When Ni2SbTe2 (P63mc) is calculated with a learned potential, on a structure that the potential relaxed and DFT didn't, the equilibrium volume V0 from ML force field relaxation only (no DFT relaxation) is 20.08 Å³ per atom, the MLIP formation energy (MLIP-relaxed structure, no DFT relaxation) is -0.231 eV/atom and the ML-potential decomposition energy (negative if stable, structure relaxed by the potential and not by DFT) is 103 meV atom⁻¹. Measurements on Ni2SbTe2 (P63/mmc) find a volume of 20.75 Å³/atom (diffraction).
When V3GaB5 (P-3m1) is calculated with a learned potential, on a structure that the potential relaxed and DFT didn't, the equilibrium volume V0 from ML force field relaxation only (no DFT relaxation) is 9.14 Å³ per atom, the MLIP formation energy (MLIP-relaxed structure, no DFT relaxation) is -0.647 eV/atom and the ML-potential decomposition energy (negative if stable, structure relaxed by the potential and not by DFT) is 27 meV atom⁻¹.
We ran a learned potential, on a structure that the potential relaxed and DFT didn't on WMoAl4 (P6222) and found that its equilibrium volume V0 from ML force field relaxation only (no DFT relaxation) is 15.20 Å³ per atom, its MLIP formation energy (MLIP-relaxed structure, no DFT relaxation) is -0.102 eV/atom and its ML-potential decomposition energy (negative if stable, structure relaxed by the potential and not by DFT) is 162 meV atom⁻¹.
When Sc3As2Se2 (R-3m) is calculated with a learned potential, on a structure that the potential relaxed and DFT didn't, the equilibrium volume V0 from ML force field relaxation only (no DFT relaxation) is 22.35 Å³ per atom, the MLIP formation energy (MLIP-relaxed structure, no DFT relaxation) is -1.488 eV/atom and the ML-potential decomposition energy (negative if stable, structure relaxed by the potential and not by DFT) is 168 meV atom⁻¹.